vdW-DF gives AuH [P6₃mc] (remark: doubtful) a volume of 13.7 Å³ per atom.
PET-OMat-S+D3(BJ) (machine-learned potential) predicts that Janus SnSSe has an elastic constant C44 of 9.20 GPa.
PBEsol gives LiGaSiO₄ [C2/m] (pressure: 8 GPa) a static dielectric constant of 9.8.
PET-MAD-S 1.6 (machine-learned potential) predicts that CGeSi4 [Imm2] has a formation energy of 0.25 eV per atom.
PBEsol gives YScN₂ [P3m1] ((0001)-plane biaxial strain: +2%, cell clamped out of plane) an energy relative to the unstrained cell of 13.98 meV/atom and a mean in-plane stress, positive in tension of 8.591 GPa.
r2SCAN gives ZnCdGaAl₃O₈ [R3m] ((0001) plane strained biaxially by -1.5%) an electron effective mass of 0.33 electron masses.
HSE06@PBE gives BaSnZr2O6 [P4/mmm] a computed band gap of 4.29 eV.
rev-vdW-DF2 predicts that AlB5N6 [Amm2] (at 3 GPa) has an electron effective mass of 0.52 electron masses.
PET-OMat-S (machine-learned potential) gives Ge3Sn3C2 [R3m] a formation energy of 0.46 eV per atom.
PBEsol predicts that VP₂O₇ [P2₁/c] ((001) plane strained biaxially by -0.8%) has a lattice constant a of 8.604 Å, a lattice constant b of 5.093 Å, a lattice constant c of 13.13 Å, a density of 2.897 g/cm³, a mean distance to the nearest neighbour of 1.562 Å and a shortest distance from O to its first shell of neighbours of 1.510 Å.
Experiment gives unstrained Fe (Im-3m) an ordered moment of 2.18 μB (for Fe, net of 3d and 4s parts, neutron diffraction). LDA predicts that iron [Im3̄m] ((001) plane strained biaxially by +1.6%) has a density of states within about 0.2 eV of the Fermi level of 1.040 states/eV per atom, a mean Fermi velocity of 4.120 10⁵ m/s, a spin polarisation near the Fermi level of 33.36 %, a largest spin moment on one atom of 1.972 μB, an energy relative to the unstrained cell of 5.497 meV/atom and a mean in-plane stress, positive in tension of 5.418 GPa.
LAK predicts that NbMnPb [P6̄2m] (at the lattice parameters of NbMnGe) has a density of states within about 0.2 eV of the Fermi level of 0.595 states/eV per atom, a spin polarisation near the Fermi level of -30.29 % and a largest spin moment on one atom of 3.143 μB.
PBEsol predicts that IrNiGeSi [Pmn2₁] has a density of 10.59 g/cm³, a mean distance to the nearest neighbour of 2.382 Å, a lattice constant a of 3.507 Å, a lattice constant b of 5.297 Å, a lattice constant c of 5.934 Å and a mean distance from the Ni site to its 10 nearest neighbours of 2.593 Å.
Experiment gives Zr0.5Ti0.5O2 (alloy, Pbcn) a band gap of 3.65 eV (diffuse reflectance at room temperature). PBEsol predicts that ordered Zr₀.₅Ti₀.₅O₂ [P2/c] has a computed band gap of 2.73 eV.
MS2 predicts that Co₂ZnSn [P4/mmm] (ferromagnetic configuration) has a density of states within about 0.4 eV of the Fermi level of 0.528 states/eV per atom, a spin polarisation near the Fermi level of -4.16 % and a largest spin moment on one atom of 0.756 μB.
MACE-MPA-0+D3(BJ) (machine-learned potential) gives YAl₂Cu₃O₆ [C2/m] (remark: without LO-TO splitting) a highest zone-center phonon of 733 cm⁻¹.
As measured, PbSnO3 (Fd-3m) at ambient pressure has a volume of 15.39 Å³/atom (diffraction). PET-MAD-S 1.6 (machine-learned potential) gives lead metastannate [Pm3̄m] (pressure: 5 GPa) a volume of 13.2 Å³ per atom.
WC gives InVSe₄ [P2₁/c] (without spin polarization) (remark: doubtful: it includes the strain energy of another functional's geometry) an energy relative to the ferromagnetic start of 107.5 meV per V atom.
rSCAN gives HfNbN₂ [C2/m] a computed band gap of 0.00 eV.
In experiments on HfSe2 (1T, P-3m1), the smallest direct gap is 2.02 eV (reflectivity). PBE predicts that hafnium diselenide [P2₁/c] has a computed smallest direct gap of 0.972 eV.
HSE06 gives a 2D sheet of TaRhS₄ a computed band gap of 0.89 eV.
Experiment gives TaSeS (phase not stated) a band gap of 0 eV (a metal, no gap). PBE gives TaSeS [P-6m2] a computed band gap of 0.00 eV.
PBEsol gives HfMoFe₂Sb₂ [R3m] ((0001) plane strained biaxially by +1.5%) a volume of 17.4 Å³ per atom.
Experiment gives GeSe (Pnma) a smallest direct gap of 1.15 eV (single crystal, room-temperature absorption). HSE06 predicts that germanium selenide [P6₃mc] has a computed smallest direct gap of 1.673 eV.
PBE gives Li₄InGe [P6̄m2] a volume of 17.3 Å³ per atom.
rev-vdW-DF2 gives Al3B5N8 [C2] (+3% biaxial strain in the (100) plane) a computed band gap of 2.87 eV.
r2SCAN gives CoInCu [P3m1] (remark: doubtful: it includes the strain energy of another functional's geometry) a formation energy of 0.38 eV per atom.
PBE predicts that Co2GeSi [P21] (+0.5% biaxial strain in the (001) plane) has a computed band gap of 0.00 eV.
r2SCAN predicts that ordered InP₀.₅Sb₀.₅ [P4̄m2] has a volume of 30.2 Å³ per atom.
PBEsol predicts that Fe2PdNi [P4/mmm] (-1.5% biaxial strain in the (001) plane) (remark: doubtful) has a mean Fermi velocity of 4.706 10⁵ m/s.
PET-OMat-S (machine-learned potential) gives chromium nitride [I4/mmm] (shear strain of +2.25% between the [110] and [001] directions) an energy relative to the unstrained cell of 1.439 meV/atom and a shear stress of 2.385 GPa.
When unstrained ZnS (F-43m) is measured, the highest zone-centre phonon is 277 cm⁻¹ (Raman scattering at room temperature). LDA gives hexagonal zinc sulfide (uniaxial [0001] strain of +2.25%) (remark: without LO-TO splitting) a highest zone-center phonon of 338 cm⁻¹.